DFT results

Q: What does r2SCAN give for In2AuSc3 (P4/mmm)?
A: The density is 7.237 g/cm³, the mean distance to the nearest neighbour is 3.013 Å, the lattice constant a is 3.330 Å and the mean distance from the Au site to its 8 nearest neighbours is 2.910 Å.

Q: What does PBEsol give for Na2H2ClF3 (Pm) (+1.5% biaxial strain in the (001) plane) (remark: without LO-TO splitting)?
A: The highest zone-center phonon is 2069 cm-1.

Q: What does LDA give for Ge2SSe (R-3m)?
A: The formation energy is -0.28 eV/atom.

Task: estimate the r2SCAN+D3(BJ)-ATM result for HgAgPSe4 (Pc).
Answer: calculated smallest direct gap 1.378 eV

Task: estimate the r2SCAN result for Ba4O3 (P-43m).
Answer: volume 31.8 Å³/atom

Q: What does r2SCAN+rVV10 give for Al3CoTa2 (R-3m)?
A: The volume is 14.4 Å³/atom.

Q: What does PBEsol give for VRh (Cmmm) (+4.5% biaxial strain in the (100) plane, other dimensions held)?
A: The lowest optical phonon at the zone centre (negative if imaginary) is 119.5 cm⁻¹.

Q: What does HSE06 give for RbMoSeO6 (P312) (+2% uniaxial strain along [11-20])?
A: The calculated band gap is 0.00 eV.

Task: estimate the LDA result for TiCu2Cl6 (R3) (cell parameters taken from Cu2SnCl6).
Answer: calculated smallest direct gap 0.941 eV

Task: estimate the HLE17 result for K4H3F (I4/mmm).
Answer: electron effective mass 0.88 m_e

Task: estimate the PBEsol result for PbGeSi2O8 (Immm).
Answer: bulk modulus 225 GPa

Q: What does PET-OMat-S (machine-learned potential) give for ilmenite-type LiAsO3?
A: The mean lattice thermal conductivity at 300 K is 16.49 W/(m K), the lattice thermal conductivity across the c axis at 300 K is 22.24 W/(m K), the lattice thermal conductivity along the c axis at 300 K is 4.984 W/(m K) and the mean lattice thermal conductivity at 300 K with a single isotope of each element is 16.55 W/(m K).

Task: estimate the r2SCAN+D3(BJ) result for SrV2O6 (C2/m) (+1.6% biaxial strain in the (010) plane).
Answer: volume 13.2 Å³/atom
Experiment gives unstrained SrV2O6 (Pnma) a volume of 12.49 Å³/atom (diffraction).

Q: What does r2SCAN give for ScGa2AlN4 (Amm2) (+1.5% uniaxial strain along [100], other dimensions held)?
A: The mean distance to the nearest neighbour is 1.943 Å, the shortest distance from Sc to its first shell of neighbours is 2.038 Å and the longest distance from Sc to its first shell of neighbours is 2.076 Å.

Task: estimate the CHGNet 0.3.0 (machine-learned potential) result for FeSi (Pm-3m) (+2% biaxial strain in the (110) plane).
Answer: volume 10.6 Å³/atom

Q: What does r2SCAN give for NaS2F2 (C2/m)?
A: The mean distance from the S site to its first shell of neighbours is 1.860 Å.